Simulation summary

monoclinic Lu$_5$CdSc$_5$SiO$_{18}$ (Pc) | r²SCAN0 | calculated min. direct gap 5.82 eV
tetragonal BeB$_2$O$_4$ (I-42d) | HSE | calculated min. direct gap 9.94 eV | ρ 3.45 g/cc | decomposition energy ΔE$_d$ (compound minus competing phases) 133 meV atom⁻¹
monoclinic Ba$_5$Hf$_3$O$_{10}$(O$_2$) (P2/m) | HSE | calculated min. direct gap 4.35 eV
Li2CaSn2Te4 (R-3m) | HSE | calculated min. direct gap 1.58 eV
spinel MgV2O4 (Fd-3m) | HSE | calculated min. direct gap 2.86 eV
BiO2 (C2/c) | HSE | calculated min. direct gap 2.42 eV [experiment: optical gap 2.0 eV (monoclinic, powder, UV-Vis diffuse reflectance)]
monoclinic SrSiO$_2$(OH)$_2$ (Cc) | HSE | calculated min. direct gap 7.00 eV
rhombohedral Si$_2$C$_3$H$_6$ (R-3c) | HSE | calculated min. direct gap 4.77 eV
rhombohedral LiMg$_4$SbTe$_3$ (R3m) | HSE | calculated min. direct gap 2.54 eV | calculated E$_g$ (with SOC) 2.32 eV
orthorhombic Rb$_2$ZnBeFeTe$_4$ (I222) | HSE | calculated min. direct gap 2.62 eV
Li10ZnGeSi4Te4Se12 (C2, no. 5) | HSE | calculated min. direct gap 2.55 eV | calculated E$_g$ (with SOC) 2.32 eV
hexagonal Ba$_2$BiRuO$_6$ (P6$_3$/mmc) | HSE | calculated min. direct gap 0.87 eV
chalcopyrite silver aluminum sulfide | HSE | calculated min. direct gap 3.17 eV | calculated E$_g$ (with SOC) 3.16 eV [experiment: band gap 3.13 eV (single crystal, room-temperature gap), band gap 3.13 eV (chalcopyrite)]
NaBiS2 (Fd-3m) | r²SCAN+rVV10 | calculated min. direct gap 2.25 eV [experiment: NaBiS2 (alloy, Fm-3m): band gap 1.4 eV (nanostructure, optical absorption)]
cubic zinc oxide (F-43m) | HSE | calculated min. direct gap 2.43 eV [experiment: band gap 3.27 eV (zinc blende)]
La2YO3TeI (P4/nmm) | HSE | calculated min. direct gap 2.97 eV